- Mg3Ni5Ga2H3 (P4/mmm, #123): r2SCAN atomic volume 10.6 A^3/atom
- Mg3Zn3N4 (P3m1, #156): HSE06 atomic volume 12.0 A^3/atom
- Tm2O2Te (P-3m1, #164): r2SCAN atomic volume 18.0 A^3/atom
- Fe3VO6 (R3): r2SCAN+U atomic volume 10.2 A^3/atom
- Ge2SeS (P21/m, #11): r2SCAN+rVV10 atomic volume 22.4 A^3/atom
- Au2PbP2 (Cmcm, #63): r2SCAN+rVV10 atomic volume 20.8 A^3/atom [expt.: volume = 20.64 Å³/atom (diffraction)]
- NaMg2InTe4 (I-42m, #121): r2SCAN+rVV10 atomic volume 35.4 A^3/atom
- RbTaB2O6 (Pmn21, #31): PBE atomic volume 14.6 A^3/atom